According to transition-state theory on rev-vdW-DF2//r2SCAN+rVV10, the reaction CH3* → CH2* + H* (decomposition of an adsorbed fragment; the group's H moves to a surface N atom that is three or more bonds from its site, and its C atom bonds to a surface Ga atom that is two bonds from its site) at two bonded surface atoms (Ga-CH3 and N-H) on otherwise bare GaN(112̄0) (1.14 nm² surface cell) (remark: r2SCAN+rVV10 missed its lab check on barriers; a structure isn't fully relaxed) has a log₁₀ of the first-order rate constant for barrier crossing at 700 °C, in s⁻¹ of 2.4, a log₁₀ of the first-order rate constant for barrier crossing at 900 °C, in s⁻¹ of 4.2 and a log₁₀ of the first-order rate constant for barrier crossing at 1100 °C, in s⁻¹ of 5.5. At the LAK on r2SCAN geometries level, an In atom (bonded to 5 O; 2.13 Å from the defect) at an O vacancy (charge +2; the missing O was bonded to 2 In and 2 Zn; nearest metals Zn at 2.1 Å, In at 2.1 Å, In at 2.5 Å, Zn at 2.7 Å and Zn at 3.3 Å) in amorphous In-Ga-Zn oxide (In:Ga:Zn = 1:1:2) (remark: such values missed their lab check, which had only other elements; a learned potential made the glass) shows a ¹¹⁵In quadrupolar coupling constant C_Q of -228 MHz. According to r2SCAN+rVV10 on rev-vdW-DF2 geometries, an ordered monolayer of the amine C12H27N (R-NH2 → RNH2*, R = dodecyl) on clean Ru(0001) single-crystal surface (3.97 molecules/nm², 1 per cell) (remark: not checked against measurements) has a reaction energy per molecule relative to the uncoated surface and gas-phase molecules (negative = favorable) of -2.21 eV and a Φ_bare of 5.17 eV. According to r2SCAN+rVV10 on rescaled PBEsol geometries, a cubic AlNi(201) slab (#221) (Al-terminated (100) vicinal, no reconstruction, 2nd-lowest-energy step termination at mid-range μ in PBEsol, lowest CN = 6 (Al), Al step excess of +0.5 atoms per period over bulk and terrace contributions) (remark: not checked against measurements) has a vacuum work function of 4.5 eV. Measurements on AlNi (Pm-3m) find a work function of 4.8 eV (single crystal, (110) face). According to r2SCAN+rVV10, the reaction P-O + HF → P-F + H-O of one molecule with one P-O bond in Si₂₈B₆P₄O₇₅ glass (a borophosphosilicate with Si, B and P in the atomic proportions 14:3:2) (at one 1.57 Å bond picked for a low transition state and for a low product, with the attacked P bonded to 4 O, and the leaving O to 1 P and 1 Si at an angle of 151° to the bond, in the product) (remark: the glass is a bond-switching model) has a P(attacked)–O(leaving) distance of 3.01 Å, a d(P–F) between the attacked atom and the F from the molecule of 1.55 Å, a distance d(F–H) between the molecule's F and the H being transferred of 4.01 Å and an O(leaving)–H(transferred) distance of 0.97 Å. According to DFT (r2SCAN), P segregant at the N-terminated Rh(111)/TiN(111) coincidence interface (1.00 nm² of interface per solute atom, surface cell ratio 16:13, relative rotation 13.9°, residual TiN strain -0.4% / -0.4%) (remark: this method missed its lab check; an idealized interface, with no sites tried inside the TiN; the host has moments that may be an artifact) has a change in Griffith work of interfacial separation per solute atom (Rice-Wang, negative if embrittling), solute on the TiN fracture surface of -0.30 eV and a segregation-induced change in W_sep per unit area (solute staying on the TiN fracture surface) of -0.05 J/m2. According to HSE06 on r2SCAN+rVV10 geometries, Y in place of Zr at the 180° domain wall on (010) in polar orthorhombic (Pca21) ZrO2 (with the tetragonal pattern reversed and the polar layers in register, which is locally Pbca, charge -1, defect at (0, 0, 0) of the non-polar parent's cell, one defect per 54 Å² of wall) (remark: not checked against measurements; uncorrected for its images' field, which can attract the wall) has a defect-to-DW binding energy (positive means attraction) of 0.046 eV and an energy difference between the two domains (absolute value) of 0.000 eV. According to HSE06 on r2SCAN geometries (VASP), Al on Si's site at the coherent twin boundary on (111) in cubic Si (#227) (-1 charge state, referenced to the corresponding site in the bulk) (remark: not checked against measurements) has a segregation energy in a hexagonally stacked layer 1.2 Å from the fault centre of -0.028 eV and a segregation energy in a cubic-stacked layer 2.0 Å from the fault centre of -0.016 eV. At the rev-vdW-DF2//r2SCAN+rVV10 level, an inhibitor layer of benzenethiol (bound by PhSH + OH* → C6H5S* + H2O) on amorphous HfO₂ with 6.7 OH per 100 Å² of surface (1.19 nm² supercell) (remark: r2SCAN+rVV10 missed its lab check on layers' densities and losses; one patch of a glass that a learned potential made; the full layer is unfavourable at 200 °C and 100 Pa) shows a saturation packing density, limited by available sites or by a loss of over 0.7 eV in energy gain relative to the first molecule of 4.2 molecules per nm². According to scalar-relativistic r2SCAN, the Ca + V system (two neutral atoms in free space) (lowest-lying state found, central collision (b = 0), energy in the centre-of-mass frame) (remark: not checked against measurements; r2SCAN's free V atom has a configuration that isn't the lowest in CCSD(T)) has a minimum approach distance at an energy of 1 eV of 1.875 Å, a minimum approach distance at an energy of 3 eV of 1.696 Å, a minimum approach distance at an energy of 10 eV of 1.457 Å, a minimum approach distance at an energy of 30 eV of 1.210 Å, a minimum approach distance at an energy of 100 eV of 0.929 Å and a minimum approach distance at an energy of 300 eV of 0.704 Å. According to HSE06 + one-dimensional multiphonon theory, a W atom occupying a Sn lattice site in rutile SnO₂ (#136) (spin magnetic moments of 0 and 1 μB in charge states +2 and +1, respectively) (remark: such values missed their lab check badly, and real capture can be far faster) has an electron capture cross section by direct multiphonon emission at room temperature for the defect in charge state +2 of 1.2e-13 cm², an electron capture cross section by direct multiphonon emission at 150 K for the defect in charge state +2 of 2.6e-13 cm², an electron capture cross section by direct multiphonon emission at 450 K for the defect in charge state +2 of 6.7e-14 cm², an electron capture coefficient C_n at room temperature by direct multiphonon capture, initial charge state +2 of 2.8e-06 cm³/s and an E_a of the electron capture cross section around 300 K, defect initially in charge state +2 of -0.03 eV. According to r2SCAN + T-matrix and Boltzmann transport, a S atom occupying a C lattice site in 4H-SiC (4H polytype, hexagonal C site, neutral charge state, orientationally averaged) (remark: this method missed its lab check) has a defect concentration at which κ_latt(300 K) is 10% below its defect-free value of 7.8e+18 cm^-3 and a defect concentration at which κ_latt(300 K) is 50% below its defect-free value of 1.6e+20 cm^-3. According to LAK on r2SCAN geometries, a Ga atom (bonded to 6 O; 3.88 Å from the defect) at an O vacancy holding one H (charge -1; as H on metal; the missing O was bonded to 3 Ga; nearest metals Ga at 1.6 Å, Ga at 1.6 Å, Ga at 2.1 Å, Ga at 3.3 Å and Ga at 3.4 Å) in amorphous Ga2O3 (remark: such values missed their lab check; a learned potential made the glass; metals trap two of the electrons, and in HSE06 such forms are almost never as stable as charge +1) has a ⁷¹Ga C_Q of -12.8 MHz. At the r2SCAN+rVV10//rev-vdW-DF2 level, the ligand-elimination step CoCl* + H* → Co* + HCl* on Co(0001) (remark: the same calculation in rev-vdW-DF2 missed its lab check; probably too high; no saddle, and the path may rise further) shows a barrier along the proposed path, relative to the separately adsorbed reactants of 2.04 eV. According to DFT (LDA), Gd-doped layered hexagonal GaN (41.7% of cation sites, layers held flat) (zero stress, one Ga₂₈Gd₂₀N₄₈ special quasirandom structure (SQS)) (remark: not checked against measurements) has an energy difference from the wurtzite phase, E − E_wurtzite of 193.6 meV per formula unit. According to r2SCAN+rVV10, the RuO₂/GaN/RuO₂ stack in short circuit ((0001)-oriented wurtzite film, O-terminated (101) electrodes) (8 cation monolayers, rutile-phase RuO₂ epitaxially strained to the film, monodomain) (remark: the same calculation in HSE06 missed its lab check; the electrode is strained by up to 5.2%; an electrode reconstructed; an interface reacted; in GaN, electron barriers came out too high and hole barriers too low) has an E_C − E_F at the interface that the polarisation points away from of 1.69 eV, a Schottky barrier for electrons Φ_Bn (P toward the contact) of 0.89 eV, a hole Schottky barrier height with polarization pointing away from the interface of 0.66 eV and a depth of the valence-band maximum below the electrode Fermi level (P toward the interface) of 1.46 eV. At the DLPNO-CCSD(T)/CBS//B3LYP-D4 plus ωB97M-V/SMD solvation with no outer waters and a literature proton hydration energy level, the reaction of [Sb(OH)₆]⁻ with Cl⁻ and H⁺ in water to give [SbCl(OH)₅]⁻ and H₂O (remark: not checked against measurements, and ωB97M-V/SMD's mean absolute error on binding constants is 8.1 log units) shows a logarithm of the equilibrium constant (log_10 K) at 25 °C of 10.1. At the r2SCAN+rVV10 level, an AbBcA BaCcB-stacked α-In₂Se₃ bilayer with the fourfold-coordinated sides facing outward (stacking written from the bottom layer up, anion sites capitalized, field-effect doping with two symmetric gates, 300 K electronic temperature, no relaxation upon doping, top vacuum referenced to bottom vacuum, both extrapolated to the midpoint between the two surface atomic planes) (remark: this method missed its lab check) shows a potential step at a p-type carrier density of 3×10¹³ cm⁻² of 7.8 mV, a potential step at a p-type carrier density of 1×10¹³ cm⁻² of 12.1 mV, a potential step at a p-type carrier density of 0.3×10¹³ cm⁻² of 15.5 mV, an electrostatic potential difference across the undoped stack of 17.4 mV, a potential step at an electron density of 0.3×10¹³ cm⁻² of 16.5 mV and a potential step at an electron density of 1×10¹³ cm⁻² of 13.9 mV. At the PBEsol on rescaled r2SCAN geometries level, the Zn-O pair (Zn on Cu's site and interstitial O) in cubic Cu (#225) (cell with 108 lattice sites, defect–defect distance 4.03 Å, 1 bridging host atom, O 6-fold coordinated to Cu) (remark: not checked against measurements) shows a pair binding energy (positive when binding is favorable) of 0.007 eV. At the ωB97M-V//PBE0-D3(BJ) level, the gas-phase reaction HfCp(NMe2)3 + H2O → HfCp(NMe2)2(OH) + HNMe2 (remark: not checked against measurements) shows a 298 K reaction enthalpy of -59.2 kJ/mol, a ΔG_rxn at 298 K and 1 bar of -68 kJ/mol, a ΔG_rxn at 500 K and 1 bar of -75 kJ/mol and a ΔG_rxn at 700 K and 1 bar of -83 kJ/mol. According to RPBE//rev-vdW-DF2, CCHCHCC adsorbed on Mo/N-terminated β-Mo2N(001) (remark: the same calculation in rev-vdW-DF2 missed its lab check) has a formation energy w.r.t. CH₄(g) + H₂(g) of 6.95 eV. According to ωB97M-V//r2SCAN+rVV10, Pt(MeCp)Me3 adsorbed on amorphous InGaZnO4 with 6.9 OH per nm² (coverage 0.86 per nm², intact) (remark: not checked against measurements; one small patch, and a learned potential made the glass; the surface is metastable, as it has a lower form) has an adsorption energy (negative if bound) of -0.95 eV. According to scalar-relativistic MP2, the B + Zr system (two neutral atoms in free space) (lowest-lying state found, central collision (b = 0), energy in the centre-of-mass frame) (remark: not checked against measurements) has a minimum approach distance at an energy of 1 eV of 1.460 Å, a minimum approach distance at an energy of 3 eV of 1.384 Å, a minimum approach distance at an energy of 10 eV of 1.228 Å, a minimum approach distance at an energy of 30 eV of 1.033 Å, a minimum approach distance at an energy of 100 eV of 0.797 Å and a minimum approach distance at an energy of 300 eV of 0.577 Å. At the DFT (LDA) level, the H-WSTe/MoSe₂ heterobilayer with AbA BaB stacking (top layer Te-W-S from the bottom up) (site order bottom to top, uppercase = anion, coherently strained layers) (remark: not checked against measurements) shows an interlayer separation measured between the facing planes of atoms of 3.180 Å, an electrostatic potential step Δφ across the slab (vacuum above minus below) of -1179.7 mV, an interlayer shear mode frequency in the rigid-layer approximation of 21.7 1/cm and a rigid-layer compressional mode frequency of 30.6 1/cm.